Simulation summary

When A15 Nb3Sb (uniaxial [001] strain of -2.4%) is calculated with PBE, the energy relative to the unstrained cell is 9.254 meV/atom and the uniaxial stress, positive in tension is -6.736 GPa.
We ran PBE on trigonal HfNb2CN2 in #164 and found that its formation energy is -1.2 eV/atom.
When zinc-blende ZnS (under 3 GPa pressure) is calculated with GLLB-SC, the calculated band gap is 4.0 eV. In experiments on ZnS (β, F-43m) at ambient pressure, the band gap is 3.66 eV.
When trigonal HfSiC2 in #156 is calculated with PBE (remark: without LO-TO splitting), the highest zone-center phonon frequency is 768 cm-1.
When beta-PbO2 in #136 is calculated with LDA, the volume is 14 Å³/atom. In the lab, it shows a volume of 13.88 Å³/atom (diffraction).
When YPt2 in Fd-3m is calculated with r²SCAN, the density of states within about 0.2 eV of the Fermi level is 0.516 states/eV per atom, the Drude plasma energy (mean over directions) is 3.708 eV and the resistivity times mean free path, ρλ (mean over directions) is 17.96 10⁻¹⁶ Ω m².
We ran PBEsol on tetragonal ZnCdTe2 in #115 and found that its shear modulus (Hill average) is 18.04 GPa, its Young's modulus (Hill average) is 47.89 GPa, its highest zone-centre vibration of the computed cell is 174.4 cm⁻¹, its energy of mixing from CdTe and ZnTe in the F-43m structure is 10.81 meV/atom, its Poisson's ratio (Hill average) is 0.327 and its longitudinal speed of sound in a polycrystal is 3.483 km/s.
We ran GW (G0W0@PBE) on zinc-blende AlP in #216 (+2% [111] uniaxial strain, lateral dimensions fixed) and found that its calculated band gap is 2.3 eV. Experimentally, unstrained AlP (F-43m) has a band gap of 2.45 eV (300 K).